Computed values

compound & space group & system & functional & remark & result & experiment \\
\hline
cubic Ir4 Mn1 Sc1 & F4̄3m & with the lattice vectors of ScMnNi₄ & r²SCAN & - & density of states within about 0.2 eV of the Fermi energy 0.733 states/eV per atom; spin polarisation of the electronic states near the Fermi level -2.09 %; highest spin moment of any atom 3.926 Bohr magnetons & - \\
Mn2C & Pnnm & -0.8% uniaxial strain along [010] & GGA-PBEsol & - & volume per atom 9.3 Å3/atom & - \\
orthorhombic In1 O4 W1 & Cmmm & [010] axis strained uniaxially by -1% & r²SCAN & - & theoretical bandgap energy 0.00 eV & - \\
In2Ga2P3As & R3m & - & r²SCAN & - & formation energy -0.41 eV per atom & - \\
BaSe2Mo2O11 & Cmc21 & +2.25% biaxial strain in the (010) plane, other dimensions held & GGA-PBEsol & - & electron effective mass 2.34 m₀ & - \\
β-gallium(II) sulfide & - & [112̄0] axis strained uniaxially by -0.75% & rev-vdW-DF2 & doubtful & electron effective mass 0.40 m₀ & - \\
orthorhombic Cu2 Se3 & Cmcm & +1.6% equibiaxial strain in (010) & r2SCAN+rVV10 & - & largest Cu–ligand distance in the first coordination shell 2.683 Å; out-of-plane strain normal to (010) -1.920 % & - \\
orthorhombic N (nitrogen) & Immm & 4.5 GPa & r2SCANh & - & theoretical bandgap energy 8.00 eV & N2 (Pa-3): optical gap 8.5 eV (film, 6 K, VUV absorption) \\
rhombohedral Ag3 F3 O3 Te1 & R3 & - & r²SCAN & doubtful & lattice parameter c 13.82 Å & - \\
trigonal Ac₂O₃ (actinium oxide) & P3̄m1 & -1% equibiaxial strain in (0001) & OFR2 & - & volume per atom 17.7 Å3/atom & unstrained Ac2O3 (P-3m1): volume 18.16 Å³/atom (diffraction) \\
rhombohedral Ge13 Sn3 & R3m & - & GGA-PBEsol & - & formation energy 0.04 eV per atom & - \\
rhombohedral La1 O6 Sn2 Ta1 & R3̄ & - & GGA-PBEsol & - & electron effective mass 0.47 m₀ & - \\